Computed values

chalcopyrite magnesium silicon arsenide, germanium-on-silicon substitution (GeSi), 1/16 substitution / r2SCAN / substitution energy E_sub: 0.26 eV
Sn3S4Se2, sheet / LDA (remark: doubtful) / CBM depth below vacuum: 5.37 eV
Fe4ZnGa (C2/m, monoclinic), (100) surface plane, 14.0 Å thick film / r2SCAN / calculated bandgap: 0.00 eV
CaPdAlSi2 (I-4m2) / PBEsol / lowest optical phonon frequency at Γ (imaginary shown as negative): 96.95 cm-1
trigonal BaSi2 (P-3m1), Na substituting for Ba, 5.56% Na / PBEsol / mean density of states in a window of roughly ±0.4 eV centred on EF: 0.355 states/eV per atom
cesium hexachlororuthenate(IV) (Fm-3m, cubic), (110) surface plane, 10.7 Å thick film / AM05 / magnetic moment per atom: 0.22 μ_B/atom
LuY2Fe3Co6 (R-3m, rhombohedral) / PBEsol (remark: doubtful: the cell and its end members may not have kept one structure) / mixing energy relative to LuY2Fe9 and LuY2Co9 in the R-3m structure: -30.71 meV atom⁻¹
rocksalt cadmium sulphide (Fm-3m, cubic), carbon-on-sulfur substitution (CS), 1/16 substitution / HSE06 / calculated widest band gap in the vicinity of the Fermi level: 0.506 eV / calculated electronic gap between occupied and empty levels: 0.000 eV; vs lab value: undoped CdS (hexagonal, P63mc): band gap = 2.42 eV
La5PtZn4 (P4/mmm), (110) surface, 7.8 Å film / HSE03 / calculated bandgap: 0.00 eV
AgAuLiPO4 (I-4, tetragonal) / vdW-DF3-opt1 (remark: doubtful: the gap is so narrow that the bands may be inverted) / effective mass of electrons: 0.49 m_0
Ba2CoAgN (P4/mmm), Zn substituting for Co, 1 in 6 / WC / mean density of states in a window of roughly ±0.4 eV centred on EF: 0.543 states/eV per atom
orthorhombic zinc germanium nitride (Pna21, orthorhombic) / B3PW91 / calculated widest band gap in the vicinity of the Fermi level: 3.586 eV / calculated electronic gap between occupied and empty levels: 3.586 eV; vs lab value: band gap = 3.2 eV
CsCl-type cobalt monosilicide / r2SCAN / mean density of states in a window of roughly ±0.4 eV centred on EF: 0.509 states/eV per atom / spin polarization near the Fermi level: -64.91 % / largest single-site spin moment (m_max): 0.930 Bohr magnetons
In2ZrI6 (R-3, rhombohedral) / r2SCAN (remark: doubtful) / direction-averaged hole mass mh (harmonic mean): 0.703 m_0
SnTe3 (P4/nmm, tetragonal), (100) surface plane, 4.4 Å thick film / r²SCAN+SOC (remark: doubtful) / mean density of states in a window of roughly ±0.2 eV centred on EF: 0.263 states/eV per atom
CdInAsS (R3m, rhombohedral), (11-20) surface plane, 12.7 Å thick film / HISS / calculated bandgap: 1.96 eV
V2MoSe6 (P-1), W substituting for Mo, 1 in 4 / r²SCAN+D3(BJ) / substitution energy E_sub: 0.42 eV
InAl3P2As2 (Cm, monoclinic) / N12-SX / calculated bandgap: 2.29 eV
LaMoCuAl5 (C2) / PBEsol+DMFT / calculated bandgap: 0.00 eV
tungsten tetraboride (Immm, orthorhombic) / HSE06 / B0: 310 GPa; vs lab value: WB4 (hexagonal hP10, P63/mmc): bulk modulus = 262.5 GPa (single crystal, 295 K, single-crystal X-ray diffraction under pressure to 54 GPa)
PdCuZnAl (F-43m) / PBEsol / E_form: -0.46 eV/atom
La3Ni3Ge2, slab model of the (001) surface, ~8 Å thick, indexed on the ordered crystal's axes / PBEsol / lattice parameter a: 4.185 angstrom / cell length b: 10.28 angstrom / average nearest-neighbour interatomic distance: 2.537 angstrom / thickness between the outermost atoms: 5.490 angstrom
Be2La2O5 (C2/c, monoclinic), neutral oxygen-site vacancy (VO) (site 3 of 4), 36-atom supercell / PBEsol / calculated widest band gap in the vicinity of the Fermi level: 2.242 eV / calculated electronic gap between occupied and empty levels: 1.515 eV
Mg8Ag6Sn, slab model of the (10-11) surface, thickness: approx. 13 Å, indexing: ordered cell, substitution: Pd for outermost Ag / HSE12s / mean density of states in a window of roughly ±0.2 eV centred on EF: 0.354 states/eV per atom
TaMo2S6 (Cm) / vdW-DF2 / mean density of states in a window of roughly ±0.4 eV centred on EF: 0.321 states/eV per atom
InAu2Sb (Pmmn, orthorhombic), (100) surface plane, 4.4 Å thick film / PBEsol / work function Φ: 4.32 eV
TiSnS3Se, neutral Sn-on-Ti antisite (next to 4 S and 2 Se) in a sheet, 36-atom cell / PBEsol (remark: doubtful) / CBM depth below vacuum: 5.58 eV
Fe6Pt2PdNi (P4mm, tetragonal), gallium-on-platinum substitution (GaPt) (site 2 of 2), 25% Ga-doped / LDA / mean density of states in a window of roughly ±0.4 eV centred on EF: 1.114 states/eV per atom / spin polarization near the Fermi level: -43.80 % / net spin magnetic moment per cell: 33.92 Bohr magnetons / largest single-site spin moment (m_max): 2.703 Bohr magnetons
Mg2SiGeO6 (C2/m, monoclinic) / MACE-MPA-0 (machine-learned potential) / B0: 183 GPa
Li2SnI4 (P-1, triclinic), neutral iodine-site vacancy (VI) (5-fold site), 35-atom simulation cell, with respect to the elemental phases / PBEsol / formation energy E_f: 2.36 eV
Mg5RhIn2 (Amm2) / PBEsol / E_form: -0.20 eV/atom
BaCa2Au2 (Cmc21, orthorhombic), neutral calcium-on-barium antisite defect (CaBa), 30-atom supercell / WC / mean density of states in a window of roughly ±0.4 eV centred on EF: 0.634 states/eV per atom